Crystal & Space group & System & Method & Remark & Result & measured \\
\hline
Ta$_3$NbV$_2$C$_6$ & P4mm & - & PBEsol & - & density of states within about 0.4 eV of the Fermi level 0.453 states/eV per atom; shear modulus (Hill average) 215.5 GPa; Young's modulus (Hill average) 529.9 GPa; elastic constant C11 605.9 GPa; elastic constant C12 243.2 GPa; elastic constant C13 135.7 GPa & - \\
Y$_3$Co$_2$Ga & P4/mmm & - & HSE06 & doubtful & net moment 0.25 μB/atom & - \\
D022 VPd$_3$ & I4/mmm & -1% biaxial strain in the (001) plane & r²SCAN & - & volume 14.3 Å³/atom & unstrained VPd3 (I4/mmm): volume 14.34 Å³/atom (diffraction) \\
Mg3ZnCl8 & C2 & - & PBEsol & - & transverse speed of sound in a polycrystal 1.135 km/s; elastic Debye temperature 121.7 K & - \\
NbV$_2$C$_2$ & R$\bar{3}$m & - & PET-OMAD-S (machine-learned potential) & - & lowest optical phonon at the zone centre (negative if imaginary) 152.2 cm⁻¹ & - \\
In$_3$AlPAs$_3$ & R3m & +1.5% uniaxial strain along [1-100] & PBEsol & - & energy relative to the unstrained cell 1.506 meV/atom; uniaxial stress, positive in tension 1.241 GPa & - \\
Ti2NbSi2 & P4/mbm & +1.5% uniaxial strain along [110] & r²SCAN & - & lattice constant a 6.742 Å; lattice constant c 3.399 Å; density 5.265 g/cm³; mean distance to the nearest neighbour 2.513 Å; shortest distance from Nb to its first shell of neighbours 2.649 Å; longest distance from Nb to its first shell of neighbours 2.676 Å & - \\
InSnSb$_2$ & R$\bar{3}$m & - & HISS & - & mean Fermi velocity 11.17 10⁵ m/s & - \\